{"compound": "BaFCl", "space_group": "F-43m", "method": "DFT-PBEsol", "computed band gap Eg [eV]": 6.0}
{"compound": "Rb2PbO3", "space_group": "Cmcm, No. 63", "method": "HSE06@PBE", "computed band gap Eg [eV]": 2.8}
{"compound": "SiGe", "space_group": "P3m1", "method": "GW (G₀W₀@PBE)", "computed band gap Eg [eV]": 0.8, "expt.": "Si0.5Ge0.5 (alloy, amorphous): optical gap 1.45 eV (film, hydrogenated a-Si,Ge:H, about 50 at.% Ge, glow discharge, Tauc plot)"}
{"compound": "chromium diboride", "space_group": "P6_3/mmc, No. 194", "system": "at 8 GPa", "method": "DFT (r2SCAN)", "computed band gap Eg [eV]": 0.0, "expt.": "CrB2 (P6/mmm) at ambient pressure: band gap 0 eV (a metal, no gap)"}
{"compound": "rorisite (CaFCl)", "method": "HSE06@PBE", "computed band gap Eg [eV]": 7.3}
{"compound": "ordered Cs0.5Li0.5NbSe3", "space_group": "R32, No. 155", "method": "DFT-PBEsol", "computed band gap Eg [eV]": 0.0}
{"compound": "ordered Zn0.75Hg0.25Se", "space_group": "Pm, No. 6", "system": "-1% biaxial strain in the (010) plane", "method": "HSE06@PBE", "computed band gap Eg [eV]": 1.6}
{"compound": "Sc2Ge2Se5", "space_group": "P-3m1, No. 164", "method": "GW (G₀W₀@PBEsol)", "computed band gap Eg [eV]": 1.1}
{"compound": "TlLi3H8N4", "space_group": "I-4, No. 82", "method": "HSE06@PBE", "computed band gap Eg [eV]": 2.7}
{"compound": "ordered W0.25Mo0.75", "space_group": "Cmmm, No. 65", "method": "DFT (r2SCAN)", "computed band gap Eg [eV]": 0.0}
{"compound": "Hf3NbS8", "space_group": "P2/m, No. 10", "system": "+3% uniaxial strain along [010], other dimensions held", "method": "r2SCAN+D3(BJ)", "computed band gap Eg [eV]": 0.0}
{"compound": "rhombohedral barium titanium oxide", "space_group": "R3m, No. 160", "system": "+3% biaxial strain in the (0001) plane", "method": "GW (G₀W₀@PBE)", "computed band gap Eg [eV]": 4.5, "expt.": "unstrained BaTiO3 (P4mm): band gap 3.1 eV (single crystal)"}
{"compound": "Mn3Cu3HgAl5", "space_group": "P4mm, No. 99", "method": "WC", "computed band gap Eg [eV]": 0.0}
{"compound": "ilmenite sodium niobium oxide", "method": "DFT-PBE", "computed band gap Eg [eV]": 4.1, "expt.": "NaNbO3 (Pbcm): band gap 3.48 eV"}
{"compound": "w-boron nitride", "space_group": "P6_3mc, No. 186", "system": "-2% uniaxial strain along [11-20]", "method": "DFT (r2SCAN)", "computed band gap Eg [eV]": 5.6, "expt.": "unstrained BN (hexagonal, P63/mmc): band gap 6.0 eV (direct)"}
{"compound": "CuGaO2", "space_group": "P3m1", "system": "+0.5% biaxial strain in the (0001) plane", "method": "PBE+D3(BJ)", "computed band gap Eg [eV]": 0.0, "expt.": "unstrained CuGaO2 (phase not stated): optical gap 3.6 eV (direct absorption edge, at F and L points)"}
{"compound": "Ag5CuSn2", "space_group": "Pm, No. 6", "method": "DFT (LDA)", "computed band gap Eg [eV]": 0.0}
{"compound": "ZrTiO4", "space_group": "Pmma", "system": "-4.5% biaxial strain in the (001) plane", "method": "hybrid DFT (HSE06)", "computed band gap Eg [eV]": 4.1, "expt.": "unstrained ZrTiO4 (alloy, Pbcn): band gap 3.65 eV (diffuse reflectance at room temperature)"}
{"compound": "ordered ZnSe0.8Te0.2", "space_group": "I-4m2, No. 119", "method": "hybrid DFT (HSE06)", "computed band gap Eg [eV]": 2.0}
{"compound": "ordered GaTe0.125Se0.875", "space_group": "P3m1, No. 156", "system": "-2.4% biaxial strain in the (0001) plane, other dimensions held", "method": "PBE+D3(BJ)", "computed band gap Eg [eV]": 0.4}
{"compound": "ordered Sn0.5Si0.5O2", "space_group": "Cc, No. 9", "method": "HSE06@PBE", "computed band gap Eg [eV]": 4.9}
{"compound": "Ti5Nb2NiSi8", "space_group": "Pm, No. 6", "system": "+2% biaxial strain in the (001) plane", "method": "DFT (r2SCAN)", "computed band gap Eg [eV]": 0.0}
{"compound": "ordered In0.5Ga0.5N", "space_group": "P3m1, No. 156", "method": "HSE06@PBE", "computed band gap Eg [eV]": 1.3, "expt.": "In0.5Ga0.5N (alloy, wurtzite, P63mc): band gap 1.75 eV (film, 295 K, optical absorption)"}
{"compound": "AuAg3In3Ga", "space_group": "Amm2", "system": "-3% biaxial strain in the (010) plane, other dimensions held", "method": "DFT-PBEsol", "computed band gap Eg [eV]": 0.0}
{"compound": "ordered Mg0.2Zn0.8O", "space_group": "R-3m, No. 166", "method": "WC", "computed band gap Eg [eV]": 1.2, "expt.": "Mg0.2Zn0.8O (alloy, wurtzite, P63mc): optical gap 3.75 eV (film, 300 K, nominal composition, Mg fraction 0.1725 by EDX, Tauc plot of absorption)"}
{"compound": "tetragonal silicon(IV) sulfide", "space_group": "I-42d, No. 122", "method": "GW (G₀W₀@PBE)", "computed band gap Eg [eV]": 4.3}
{"compound": "Sr2TaSnO6", "space_group": "P4/mmm, No. 123", "system": "at 1.5 GPa", "method": "DFT-PBE", "computed band gap Eg [eV]": 0.0}
{"compound": "cubic germanium monotelluride", "space_group": "Fm-3m, No. 225", "method": "hybrid DFT (HSE06)", "remark": "doubtful: the step to a band edge, which was taken from another method's bands, may not hold here", "computed band gap Eg [eV]": 0.5, "expt.": "GeTe (amorphous): optical gap 0.7 eV (298 K, Tauc gap)"}
{"compound": "FePtCo6", "space_group": "P4/mmm, No. 123", "method": "DFT (LDA)", "computed band gap Eg [eV]": 0.0}
{"compound": "niobium disulphide", "system": "two-dimensional crystal, -3% biaxial strain in its plane", "method": "DFT (r2SCAN)", "computed band gap Eg [eV]": 0.0}
{"compound": "ordered Sc0.25Ga0.25Al0.5N", "space_group": "P-42m, No. 111", "system": "+0.8% biaxial strain in the (001) plane", "method": "B3LYP", "computed band gap Eg [eV]": 4.8}
{"compound": "ordered MoS1.5Te0.5", "space_group": "P3m1, No. 156", "system": "-1% uniaxial strain along [11-20]", "method": "hybrid DFT (HSE06)", "computed band gap Eg [eV]": 0.6}